At the PET-MAD-S 1.6+D3(BJ) (machine-learned potential) level, hexagonal NaSnP [P6₃mc] shows a ΔHf of -0.42 eV per atom.

According to BLYP, L12 VIr₃ has a density of states N(E) averaged over approximately EF ± 0.2 eV of 0.628 states/eV per atom and a mean Fermi velocity ⟨vF⟩ of 4.467 10⁵ m/s.

At the PET-OMat-S (machine-learned potential) level, rhombohedral GeCd₂Zn₃O₆ [R3] shows a volume of 14.2 Å^3/atom.

At the PBEsol level, cubic MgScAg₂ [Fm-3m] shows a volume of 18.4 Å^3/atom.

At the PBEsol level, VCr2 [Fd-3m] shows a ΔHf of 0.05 eV per atom.

Experiment gives NbAs (I41md) a resistivity of 35 μΩ cm (single crystal, 300 K, electrical transport) and a resistivity of 281 μΩ cm (polycrystal, 300 K, four-probe). According to PBEsol, tetragonal niobium monoarsenide [P4/nmm] has a lowest optical-branch frequency at the BZ center (negative for an imaginary mode) of 115.8 cm-1, a phonon-limited basal-plane resistivity at 300 K of 19.52 micro-ohm cm, a phonon contribution to the c-axis resistivity at 300 K of 42.54 micro-ohm cm, an EPC constant λ of 0.366 and an electronic mean free path ℓ at 300 K of 7.705 nm.

At the r²SCAN-L level, rhombohedral AlGa₂B₆ [R-3m] shows a volume of 9.1 Å^3/atom.

According to DD-RSH-CAM, HfZrTiS6 [Cm] (+1.2% uniaxial strain along [010]) has a calculated minimum vertical band gap of 1.588 eV.

At the r2SCAN level, cubic MgZrPdAg [F-43m] shows a ΔHf of -0.41 eV per atom.

According to r2SCAN, orthorhombic ordered In₀.₅Ga₀.₅S [Ima2] has a theoretical density of 4.287 g cm⁻³, a unit-cell parameter a of 6.887 Å, a unit-cell edge length b of 9.156 Å and a unit cell dimension c of 6.110 Å.

At the MACE-MPA-0 (machine-learned potential) level, tetragonal MgYIn₂O [P4/mmm] (remark: doubtful: the cell and its end members may not have kept one structure) shows an enthalpy of mixing ΔH_mix from the Pm-3m end members MgY₃O and MgIn₃O of -213.2 meV/atom.

At the rSCAN level, ZrTi2NbGe2 [P4mm] shows a density of states N(E) averaged over approximately EF ± 0.2 eV of 0.747 states/eV per atom.

At the PBEsol level, orthorhombic cobalt monoboride [Cmcm] shows a lowest optical-branch frequency at the BZ center (negative for an imaginary mode) of 202.8 cm-1.

According to HSE06, CaNiCu2 [R3m] has a calculated VBM–CBM gap of 0.00 eV.

According to PBEsol, InGa3As3Sb [P3m1] has an arithmetic mean of the Voigt and Reuss shear moduli of 31.62 GPa, a VRH-averaged elastic modulus E of 80.55 GPa, an elastic tensor component C11 of 102.9 GPa, an elastic tensor component C12 of 42.57 GPa, an elastic tensor component C13 of 28.71 GPa and an elastic tensor component C33 of 128.5 GPa.

According to r2SCAN, A15 wolfram has a lowest optical-branch frequency at the BZ center (negative for an imaginary mode) of 100.5 cm-1.